First-principles data

| compound | space group | case | method | result | expt. |
|---|---|---|---|---|---|
| F<sub>6</sub>GdRb<sub>3</sub> | P-3m1, trigonal | - | r²SCAN | volume 19.5 Å³/atom | - |
| Eu<sub>3</sub>Ga<sub>8</sub> | Immm, orthorhombic | - | r²SCAN | modulus of elasticity in shear 36.1 GPa; Young's modulus E 89 GPa | - |
| Ca<sub>4</sub>FeO<sub>5</sub> | C2/m, monoclinic | - | r²SCAN+U | E<sub>f</sub> -2.90 eV atom⁻¹ | - |
| U2PN2 | P-3m1 | - | the free ion's multiplets | free-ion μ<sub>eff</sub> of the f ion at 300 K 3.7 μB | - |
| Au<sub>3</sub>Cl<sub>6</sub>In | R-3, rhombohedral | - | HSEsol | volume 26.6 Å³/atom | - |
| Ag<sub>2</sub>F<sub>2</sub>HgS | Cmcm, orthorhombic | - | r²SCAN | magnetic moment per atom 0.00 μB/atom | - |
| Fe2P2O7 | C2/c | - | r²SCAN+U | magnetic moment per atom 0.00 μB/atom | - |
| BaGa<sub>2</sub>Se<sub>6</sub>Si | P1, triclinic | - | r²SCAN+rVV10 | magnetic moment per atom 0.00 μB/atom | - |
| InOsO4 | P-421m | - | r²SCAN | magnetic moment per atom 0.00 μB/atom | - |
| CoS<sub>3</sub> | Pnnm, orthorhombic | - | HSE06 | calculated minimum vertical gap between the valence and conduction bands 1.30 eV | - |
| H<sub>9</sub>Zr<sub>8</sub> | F-43m, cubic | - | r²SCAN | volume 12.7 Å³/atom | - |
| MnB4 | P21/c | no spin | r²SCAN | bulk modulus B<sub>0</sub> 285 GPa | MnB4 (monoclinic, Peierls-distorted, P21/c): bulk modulus 254 GPa (synchrotron powder X-ray diffraction in diamond anvil cell) |